Computed values

In experiments on NbO4Sc (P2/c), the band gap is 4.8 eV (monoclinic wolframite-type, powder, UV-vis diffuse reflectance). wolframite-type NbO₄Sc was studied in DD-RSH-CAM, where its calculated VBM–CBM gap equals 6.30 eV. Within PET-MAD-S 1.6 (machine-learned potential), rhombohedral AuBaGaSr in No. 160 (remark: without LO-TO splitting) is found to have a top zone-centre optical mode of 152 cm^-1.